CdO₃Ti (Pnma, No. 62), -0.8% uniaxial strain along [001]
functional: GW (G0W0@PBE)
calculated band-gap energy: 3.67 eV
expt.: unstrained CdO3Ti (Pnma): band gap 2.8 eV (powder, diffuse reflectance)

Co₂FeMnNi₄ (Pmm2, No. 25)
functional: MACE-MPA-0 (machine-learned potential)
average volume per atom: 11.4 Å³ per atom

KGaSe2 (I-42d)
functional: PET-OMAD-S (machine-learned potential)
lowest zone-center optical phonon frequency (negative if imaginary): 42.72 1/cm

AlAsHRb (P6₃mc, No. 186)
functional: HSE06
elastic modulus C33: 52.89 GPa
elastic modulus C44: 21.92 GPa
ν_H: 0.227
polycrystalline longitudinal sound velocity: 4.527 km s⁻¹
shear sound speed (polycrystalline): 2.691 km s⁻¹
Debye temperature from elastic constants: 310.5 K

PSb₂Y₃ (P-3m1, No. 164), +1.5% biaxial strain in the (0001) plane
functional: PET-OMAD-S (machine-learned potential)
strain energy E_s: 3.761 meV atom⁻¹
average in-plane stress (tensile positive): 1.515 GPa

CoPtRh₆ (P4/mmm, No. 123)
functional: PET-OMat-S (machine-learned potential)
E_form: 0.02 eV atom⁻¹

Sc₆Zn₇ (R-3m, No. 166)
functional: HSE06
average volume per atom: 18.7 Å³ per atom

BaPRb (F-43m, No. 216)
functional: r2SCAN
E_form: -0.79 eV atom⁻¹

CdMnZr₂ (P4/mmm, No. 123), at 7.5 GPa
functional: PET-OMat-S (machine-learned potential)
average volume per atom: 18.0 Å³ per atom

Nb6PdGa (Pm-3)
functional: PET-OMat-S (machine-learned potential)
E_form: -0.17 eV atom⁻¹

rock-salt InP (Fm-3m)
functional: rev-vdW-DF2
average volume per atom: 21.0 Å³ per atom
expt.: InP (F-43m): volume 25.03 Å³/atom (diffraction)

FeGeRhTi (F-43m, No. 216), on the lattice of MnFeRhGe
functional: PBEsol
avg. NN distance r_NN: 2.519 angstrom
average nearest-neighbor distance at the 8-coordinate Ti site: 2.519 angstrom